First-principles data

In6PAs4Sb (space group Pm) ((001) plane strained biaxially by -1%) was studied in DFT-PBE, where its E_strained − E_unstrained equals 1.948 meV per atom and its direction-averaged in-plane stress σip (positive for tension) equals -1.042 GPa.

2H-WSSe ((0001) plane strained biaxially by -1%) was studied in HSE06@PBE, where its calculated lowest direct band-gap energy E_dir equals 2.296 eV. Measurements on WSSe (alloy, P63/mmc) find an optical gap of 1.77 eV (1 layer, micro-photoluminescence peak).

NbP (space group P-6m2) was studied in DFT-PBEsol, where its Debye temperature from elastic constants equals 565.5 K.

NbPt2S2Te4 (space group P3m1) ((0001) plane strained biaxially by +2%) was studied in PBE+D3(BJ), where its atomic volume equals 23 A^3/atom.

A 2D form of WMoO6 (uniaxial strain εxx = +1.2%, x ∥ shortest lattice vector) was studied in DFT-r2SCAN (remark: doubtful), where its ionization energy equals 8.5 eV.

elpasolite Cs2NaInCl6 (+1.6% (001) biaxial strain, out-of-plane dimension fixed) was studied in DFT-PBEsol (remark: doubtful), where its hole effective mass (harmonic mean over directions) equals 1.675 m₀.

Within optB88-vdW, TaWSe4 (space group C2/m) ((100) plane strained biaxially by -1.5%) is found to have an E_strained − E_unstrained of 6.459 meV per atom and a direction-averaged in-plane stress σip (positive for tension) of -3.158 GPa.

Within DFT-PBE, Sc6InN7 (space group R-3m) is found to have a cell length a of 3.215 Å, a unit cell dimension c of 54.84 Å, a ρ of 4.897 g/cm3 and an average distance from each atom to its closest neighbor of 2.262 Å.

Within LAK, Sr3Tc2O8 (space group R-3m) is found to have a DOS near EF (about ±0.4 eV) of 0.761 states/eV per atom.

Within HSE06@PBE, Ba2Hf2O5S (space group I4/mmm) is found to have a calculated lowest direct band-gap energy E_dir of 3.457 eV.

SnGe (space group C2/m) ((010) plane strained biaxially by +1.5%) was studied in PET-OMat-S (machine-learned potential) (remark: without LO-TO splitting), where its highest-frequency Γ mode without LO–TO splitting equals 154 cm-1.

Within rev-vdW-DF2, TaWS2Se2 (space group P-6m2) is found to have a DOS near EF (about ±0.2 eV) of 0.443 states/eV per atom.

BaSrNi3F10 (space group C2/m) was studied in DFT-r2SCAN, where its total magnetic moment per atom equals 0.0 Bohr magnetons per atom.

Within r2SCAN+D3(BJ), Hf2ZrS6 (space group P-3m1) (+1.5% [1-100] uniaxial strain) (remark: without LO-TO splitting) is found to have a highest-frequency Γ mode without LO–TO splitting of 351 cm-1.

TiPt2CoSi4 (space group Pm) was studied in DFT-PBEsol, where its DOS near EF (about ±0.2 eV) equals 0.396 states/eV per atom.

Within DFT-PBE, HfZrS2Se2 (space group C2) (C2 ordering, 50% unlike pairs) (remark: doubtful: it includes the strain energy of another functional's geometry) is found to have a formation enthalpy of -1.1 eV atom⁻¹.

Within DFT (LDA), Sn5Si2C (space group P3m1) is found to have a DOS near EF (about ±0.2 eV) of 0.309 states/eV per atom.

Within DFT-PBE, Ni3Au3Sn2 (space group R-3m) is found to have a DOS near EF (about ±0.2 eV) of 0.503 states/eV per atom.

Ti3Si3N8 (space group P-6) was studied in MACE-MPA-0 (machine-learned potential), where its C44 equals 42.74 GPa, its ν_VRH equals 0.344, its polycrystalline longitudinal sound velocity equals 7.332 km s⁻¹, its S-wave velocity of the polycrystalline material equals 3.572 km s⁻¹ and its Debye temperature from elastic constants equals 520.4 K.

Within PET-OMat-S (machine-learned potential), TiWCN (space group R3m) (remark: without LO-TO splitting) is found to have a highest-frequency Γ mode without LO–TO splitting of 703 cm-1.

W3C (space group Pnma) ((010) plane strained biaxially by -0.8%) was studied in DFT-r2SCAN, where its longest W bond length in the first coordination shell equals 2.221 Å and its strain along the (010) plane normal equals 0.736 %.

Within DFT-PBE, Sc3Ga2Al3N8 (space group P3m1) is found to have a CBM effective mass of 0.30 m₀.

TaW3Si8 (space group Pmmm) ((001) plane strained biaxially by +1%) was studied in DFT-PBEsol, where its atomic volume equals 14 A^3/atom.

Within DFT-PBEsol, ZrPtSi2 (space group Pmn21) ((001) plane strained biaxially by -1.5%) is found to have an atomic volume of 15 A^3/atom.